First-principles data

With r2SCAN+rVV10, we obtain for Sn2H3CPO3Cl2 [P-1] a formation energy relative to the convex hull of 0.0 meV/atom, a crystal binding energy relative to isolated atoms of 4.26 eV per atom, a calculated density of 3.51 g/cm3 and a formation energy per atom including spin-orbit coupling of -1.228 eV per atom. With r2SCAN+U, we obtain for BMnO4Pb [Pnma] a V/N of 12 Å^3/atom. Experimentally, it has a volume of 12.16 Å³/atom (diffraction).